Computed values

We ran PBEsol+D3 on Al2 Ca1 Si2 (P-3m1, no. 164) (+2% biaxial strain in the (0001) plane) and found that its volume is 20.9 Å³/atom. As measured, unstrained Al2 Ca1 Si2 (P-3m1) has a volume of 21.11 Å³/atom (diffraction). When Nb1 O2 (Pa-3, no. 205) (on the lattice of RuO2) is calculated with revPBE, the density of states within about 0.4 eV of the Fermi level is 0.589 states/eV per atom. When O8 Si3 Ti1 (Cmmm, no. 65) (on the lattice of GeSi3O8) is calculated with PBEsol, the lowest optical phonon at the zone centre (negative if imaginary) is 140.3 cm⁻¹ and the mean electronic relative permittivity is 4.519. When tetragonal CsPbI3 (-4.5% biaxial strain in the (001) plane) is calculated with PBEsol, the lattice constant a is 8.204 Å, the lattice constant c is 6.498 Å, the density is 5.473 g/cm³, the mean distance to the nearest neighbour is 3.241 Å, the shortest distance from Pb to its first shell of neighbours is 3.058 Å and the longest distance from Pb to its first shell of neighbours is 3.249 Å. As measured, unstrained CsPbI3 (β, tetragonal perovskite, P4/mbm) has a = 8.827, c = 6.299 Å (high-temperature phase).